Ba4TlSn3 (Pmm2) / DFT-r2SCAN / plasma energy ħω_p (r2SCAN) 1.80 eV / electrical resistivity of a square nanowire 8 nm wide at 300 K (r2SCAN) 84.9 μΩ·cm / resistivity due to phonon scattering at 77 K, calculated with Ziman's formula 21.86 μΩ·cm / phonon-limited temperature coefficient of resistivity α (r2SCAN, 300 K) 0.34 % per K / Drude momentum relaxation time at T = 300 K calculated with r²SCAN 15.8 fs / resistivity anisotropy ρ$_{max}$/ρ$_{min}$ (r2SCAN) 52.24
HfGeTe$_{3}$Se (P2$_{1}$/m) / DFT-r2SCAN / calculated E$_{g}$ 0.25 eV
Hg3TiMoO2F8 (P1) / DFT-HSE06 / calculated E$_{g}$ 3.31 eV
Ba2HfO4 (I4/mmm) / DFT-HSE06 / calculated E$_{g}$ 4.85 eV
BaSrNH (P3m1) / r2SCAN+rVV10 / ΔE$_{f}$ -0.76 eV per atom
NaCuHfSe$_{3}$ (sodium copper hafnium selenide) (Cmcm) / DFT-HSE06 / calculated E$_{g}$ 1.09 eV [experiment: NaCuHfSe3 (P21/m): band gap 1.3 eV (powder, diffuse reflectance)]
Pd-Au-Cd compound PdAuCd$_{2}$ (Fm$\bar{3}$m), wavelength: 633, thickness: 10 / PBEsol, from the optical spectrum / free-carrier plasma frequency ω$_{p}$ 8.35 eV
Ba$_{3}$HBr$_{5}$ (Amm2) / r2SCAN+rVV10 (remark: without LO-TO splitting) / highest phonon wavenumber at q = 0 (without LO–TO splitting) 686 cm^-1
TeO$_{2}$ (P6$_{2}$) / HSE06, of the electrons alone, at long wavelengths / Δn 0.248 / index of refraction 1.990 [experiment: TeO2 (phase not stated): refractive index 2.35 (visible); TeO2 (tellurite, Pbca): size of the birefringence 0.35 (single crystal, at 671 nm)]
Ba$_{4}$Pt$_{5}$Si$_{3}$ (barium platinum silicide) (R3) / DFT-PBE / minimum directional plasma frequency 2.26 eV / maximum directional plasma frequency ω$_{p}$,max 2.40 eV / √⟨v_F²⟩ 3.14 10⁵ m/s / ρλ product 30.5 10⁻¹⁶ Ω m² / ρλ figure of merit along the optimum axis 29.7 10⁻¹⁶ Ω m² / ρ × λ (worst-case axis) 31.0 10⁻¹⁶ Ω m²
Ti$_{2}$O$_{3}$(C$_{2}$O$_{4}$) (C2/m) / r2SCAN+D4 / lowest optical phonon frequency 146 cm^-1 / top of the phonon spectrum at Γ with the LO–TO correction applied 1801 cm^-1 / total hyperbolic bandwidth 750 cm^-1 / wavenumber of the lowest infrared-active vibration 146 cm^-1
Cs-Au-Sn compound Cs$_{4}$Au$_{7}$Sn$_{2}$ (R$\bar{3}$m) / DFT-r2SCAN / net magnetization 0.00 Bohr magnetons per atom
K-Na-Sn compound KNaSn (P6$_{3}$/mmc) / r2SCAN+rVV10 / calculated E$_{g}$ 0.00 eV
NaMnSb (sodium manganese antimonide) (P4/nmm) / DFT-r2SCAN / volume per atom 24.7 Å3/atom
Na$_{2}$BeH$_{4}$ (sodium beryllium hydride) (Fddd) / r2SCAN+D3 / ρ 1.30 g/cm3 / energy relative to competing phases 28 meV atom⁻¹
Ba-Pd-Tl compound Ba$_{2}$PdTl (P$\bar{3}$m1) / DFT-r2SCAN / maximum magnetic moment on an individual atom 0.01 Bohr magnetons / magnetization 0.01 T / Fermi-level spin polarization magnitude 7 %